{"compound": "rocksalt SrO", "method": "GGA-PBE", "formation energy [eV/atom]": -2.98, "observed": "formation enthalpy = -592 kJ/mol (298 K, Kubaschewski thermochemical tables)"}